Zn3LuPAs2 in P-6m2
functional: DFT (LDA)
average volume per atom: 23.8 Å^3/atom

barium strontium zirconium oxide (BaSrZr2O6) in Cmmm
functional: DFT-PBEsol
average volume per atom: 14.2 Å^3/atom

titanium tantalum silicide (TiTaSi2) in P-6m2
functional: DFT (LDA)
average volume per atom: 14.8 Å^3/atom

ordered Si0.5Ge0.5 in Cc
functional: CHGNet 0.3.0 (machine-learned potential)
average volume per atom: 22.1 Å^3/atom

weberite-type CrNiNa2F7
functional: PBE+U
average volume per atom: 13.0 Å^3/atom
experiment: volume = 12.37 Å³/atom (diffraction)

intermetallic Ru3IrCo3 in P3m1
functional: DFT-PBE
average volume per atom: 12.8 Å^3/atom

Al2MoO6 in P42/mnm
functional: WC
average volume per atom: 9.7 Å^3/atom

YFeNi3B in P6/mmm
functional: DFT-PBE
average volume per atom: 12.6 Å^3/atom

lithium magnesium indium oxide (LiMg6InO8) in P4/mmm, +1.5% biaxial strain in the (110) plane
functional: MACE-MPA-0 (machine-learned potential)
average volume per atom: 10.3 Å^3/atom

ZrCo6SiGe5 in P6mm, +3% biaxial strain in the (0001) plane
functional: DFT-PBEsol
average volume per atom: 13.2 Å^3/atom

ordered AgI0.5Br0.5 in P4/mmm
functional: PBE+D3
average volume per atom: 26.2 Å^3/atom

ordered HgTe0.5S0.5 in R-3m
functional: WC
average volume per atom: 23.8 Å^3/atom

TiHfSiGeO8 in I-4m2
functional: DFT-PBEsol
average volume per atom: 10.6 Å^3/atom

intermetallic IrNi3CuAl5 in P4mm
functional: SevenNet-0 (machine-learned potential)
average volume per atom: 12.8 Å^3/atom

Si2CSn in Pmm2
functional: DFT-PBEsol
average volume per atom: 17.2 Å^3/atom

intermetallic MnFe3 in R-3m
functional: MEAM (force field)
average volume per atom: 11.9 Å^3/atom

AuGaPAs in R3m
functional: DFT (LDA)
average volume per atom: 21.3 Å^3/atom

niobium molybdenum sulfide (NbMoS4) in Pm
functional: GFN1-xTB (tight binding)
average volume per atom: 16.5 Å^3/atom

magnesium copper selenide (MgCu2Se2) in P-4m2, +0.5% uniaxial strain along [100]
functional: DFT-PBEsol
average volume per atom: 19.2 Å^3/atom

GeSn2SiO8 in Cmm2
functional: MACE-MPA-0 (machine-learned potential)
average volume per atom: 10.6 Å^3/atom

tantalum vanadium oxide (TaVO5) in P21/m, +2% biaxial strain in the (100) plane
functional: PET-OMAD-S (machine-learned potential)
average volume per atom: 13.2 Å^3/atom
experiment: unstrained TaVO5 (Pnma): volume = 16.19 Å³/atom (diffraction)

intermetallic Fe3CoPt3Ni5 in Pmm2, +3% biaxial strain in the (001) plane
functional: EAM (force field)
average volume per atom: 11.7 Å^3/atom

ZrPb2GeO6 in Amm2, -2.4% biaxial strain in the (100) plane
functional: DFT-PBEsol
average volume per atom: 13.1 Å^3/atom

strontium niobium lead oxide (Sr2NbPbO6) in P4/mmm
functional: MACE-MPA-0 (machine-learned potential)
average volume per atom: 15.4 Å^3/atom